Calculations on CdMg2Te3 in #9 with r2SCANh yield a computed least direct gap of 2.89 eV, a density of 4.41 g/cm³ and an energy above competing phases of 3 meV/atom. Calculations on Ba2SbH in #129 with r2SCAN+rVV10 yield a bulk modulus of 33 GPa. With DFT-r2SCAN, we obtain for Fe4Ni5Zn in Pmmm (remark: the magnetic order is undecided) a largest atomic moment of 3.02 μB, a magnetisation of 1.50 T, a size of the spin polarisation at Fermi level of 47 % and a lead of parallel spins over the best other order of 3 meV per magnetic atom. With DFT-r2SCAN, we obtain for an O interstitial in Nb6Sr7O21 in #148 a binding energy of one added O atom of 2.85 eV, a volume that one added O atom takes up of -2.4 Å³ and a change of the cell's net moment with one O atom added of 0.00 μB. Calculations on the (20-25) surface plane of Zn7Nb6 in #166 with DFT-r2SCAN yield a work function of 4.16 eV. Calculations on the (001) surface plane of RuBa2O3 in #71 with r2SCAN+rVV10 yield an ionization potential of 1.66 eV. Calculations on Pt2Gd7Te2 in #44 with r2SCAN+rVV10 yield a volume of 27.9 Å³ per atom. With DFT-r2SCAN, we obtain for the (102) surface of TaNiP2 in Pnma (no spin) a surface energy of 1.70 J/m². With DD-r2SCANH with spin-orbit coupling, we obtain for Mg2P2Se6 in R-3 an excess of the least direct gap over the band gap by DD-r2SCANH of 0.00 eV. With DFT-HSE06, we obtain for Au8CrO4(AsO4)7 in C2 a computed band gap of 2.92 eV. Calculations on wurtzite CdTe in P63mc with a search for surface states (r2SCAN+rVV10) (remark: may differ on a face or cut of like energy) yield a computed reach of empty surface states into the gap of 0.00 eV, a computed reach of filled surface states into the gap of 0.01 eV and a computed part of the gap that surface states fill of 0.01 eV. With r2SCAN, against HSE06's band edges, we obtain for Au substituting for Zn in Zn3HgS4 in #31 a defect's acceptor level, above the valence-band top of 1.10 eV and a defect's deepest level, from the nearer band edge of 1.10 eV. With r2SCAN+rVV10, we obtain for SrBeAsO4F in #9 a density of 4.34 g/cm³, an energy above competing phases of 35 meV/atom and a cohesive energy of 5.28 eV/atom. Calculations on TiGeSi in #63 with r2SCAN+rVV10 yield a volume of 15.0 Å³ per atom. Experiment gives In5AgS8 (alloy, Fd-3m) a band gap of 1.8 eV (optical absorption). Calculations on cubic spinel In5AgS8 in #216 with DFT-r2SCAN yield a computed band gap of 0.45 eV. Experimentally, ZnP2 (P43212) has a smallest direct gap of 2.46 eV (at an unstated temperature). Calculations on α-ZnP2 with DFT-HSE06 yield a computed least direct gap of 2.26 eV. With r2SCAN+rVV10, we obtain for a neutral missing S atom in Pb2Li2S3 in #164 a change of the net moment by a vacancy of 0.00 μB. Calculations on HfBr2F2 in P4/mmm with HSE06+D3 yield a formation energy of -2.62 eV per atom. With DFT-r2SCAN, we obtain for Cu2BeGeTe4 in I-42m a density of 5.81 g/cm³, an energy above competing phases of 31 meV/atom and a cohesive energy of 3.25 eV/atom. Calculations on the (100) surface plane of antiperovskite InNi3N (no spin) with DFT-r2SCAN yield a surface energy of 1.28 J/m². In the lab, MoBi2O6 (Pca21) shows a band gap of 2.8 eV. Calculations on MoBi2O6 in #64 with DFT-HSE06 yield a computed band gap of 0.90 eV. With DFT-r2SCAN, we obtain for the (10-11) surface plane of HgTi11B24 in #166 a work function of 4.47 eV. With r2SCAN+rVV10, we obtain for Ni8Co in #139 a bulk modulus of 231 GPa. With DFT-r2SCAN, we obtain for Sn5Co3Ge in #12 a density of 7.54 g/cm³, an energy above competing phases of 110 meV/atom, a cohesive energy of 3.73 eV/atom and a states at Fermi level of 0.25 per eV per atom.